Task: estimate the r²SCAN result for BaAl2H8 (R-3m).
Answer: magnetic moment 0.00 μB per atom

Task: estimate the r2SCAN+D4 result for B2SeS (P2/m).
Answer: formation energy -0.34 eV per atom

Task: estimate the HSE06, with the vacuum from r2SCAN+rVV10 result for the (110) surface of ZnTe (F-43m).
Answer: ionisation energy by HSE06 5.59 eV and electron affinity by HSE06 at the most stable face 3.17 eV
Experimentally, it has an ionisation energy of 5.76 eV ((110) face). Experimentally, ZnTe (F-43m) has an electron affinity of 3.5 eV (approximate value).

Task: estimate the r2SCAN+rVV10 result for the (001) facet of cadmium zinc selenide CdZnSe2 (#115).
Answer: ionization energy 6.22 eV

Task: estimate the r2SCAN+rVV10 result for the (11-26) facet of thallium gallium fluoride TlGaF6 (#148).
Answer: semilocal ionisation energy 10.09 eV and semilocal electron affinity 6.48 eV

Task: estimate the r²SCAN result for Rb2B2As2O7 (#166).
Answer: magnetic moment 0.00 μB per atom

Task: estimate the r2SCAN+rVV10 result for Sr2AlVO6 (Fm-3m).
Answer: density 5.35 g/cm³, energy above competing phases 46 meV/atom and cohesive energy 6.16 eV/atom

Task: estimate the r²SCAN result for the zirconium gallium silicide Zr5Ga2Si (#140).
Answer: largest atomic moment 0.22 μB, magnetisation 0.12 T, size of the spin polarisation at Fermi level 41 % and lead of parallel spins over the best other order 5 meV per magnetic atom

Task: estimate the r²SCAN result for Ti2Sb (I4/mmm).
Answer: magnetic moment 0.00 μB per atom

Q: What does r2SCAN+rVV10 give for RbSn2Cl5 (I4/mcm)?
A: The formation energy is -1.53 eV per atom.

Task: estimate the HSE06 result for the sodium tin nitride NaSnN (#186).
Answer: calculated band gap 1.80 eV

Task: estimate the r²SCAN result for RhSn4 intermetallic (#68).
Answer: volume 23.2 Å³ per atom

Task: estimate the r²SCAN result for the platinum palladium silicide Pt2PdSi (#140).
Answer: volume 14.7 Å³ per atom

Q: What does DD-RSH-CAM with spin-orbit coupling give for the barium zinc phosphide Ba2ZnP2 (#72)?
A: The calculated excess of the least direct gap over the band gap by DD-RSH-CAM is 0.14 eV.

Q: What does GGA-PBE give for the (001) facet of CsPt2Zn intermetallic (#65) (another cut)?
A: The surface energy is 0.46 J/m².

Q: What does VASP (PBEsol with hybrid band edges) give for a solid solution of 20 mol% MoS2 in WS2, Ta-doped at a level of 10^16.8 cm⁻³, grown under hydrogen (10^−4 bar, 1100 °C, anion share 0.6) and thermally annealed at 675 °C (remark: hydrogen from H2 or its compound with the anion, whichever gives it the lower chemical potential)?
A: The log10 of the holes per cm³ is 16.09 and the supersaturation is -1.76 eV.

Task: estimate the r2SCAN+rVV10 result for the barium lutetium indium telluride BaLuInTe4 (#62).
Answer: density 6.62 g/cm³, energy above competing phases 49 meV/atom and cohesive energy 4.09 eV/atom

Q: What does r2SCAN+rVV10 give for Sc5Sn4O8F7 (P1)?
A: The magnetic moment is 0.00 μB per atom.

Task: estimate the r²SCAN result for the protactinium platinum germanide PaPt3Ge (#107).
Answer: largest atomic moment 0.44 μB, magnetisation 0.07 T, size of the spin polarisation at Fermi level 45 % and lead of parallel spins over the best other order 5 meV per magnetic atom

Q: What does r²SCAN give for the zinc selenide ZnSe (#164)?
A: The electronic permittivity by r2SCAN is 5.95.
Experimentally, ZnSe (F-43m) has an electronic permittivity of 5.7.

Task: estimate the r²SCAN result for the calcium lanthanum aluminum silicide CaLa3AlSi5 (#38) (species: Si).
Answer: energy given off on taking up solid Si 0.53 eV per Si atom and mass that the first step takes up as Si 2.2 %

Q: What does r2SCAN+rVV10 give for the scandium zirconium telluride ScZrTe4 (#10)?
A: The exfoliation energy is 22.7 meV/Å² and the exfoliation energy without the dispersion term is 8.1 meV/Å².

Q: What does VASP (PBE) give for a GaP layer with thickness d = 1 µm and doping N = 3·10¹⁶ cm⁻³ (remark: an upper limit)?
A: The log10 of the tunnelling current at breakdown is -20 A/cm².

Q: What does VASP (PBEsol with hybrid band edges) give for 475 °C-grown Si_(1−x)Ge_x:B (x = 40%, B concentration 10^20 cm⁻³) (remark: an upper limit)?
A: The log10 of the compensating charge per cm³ is 12.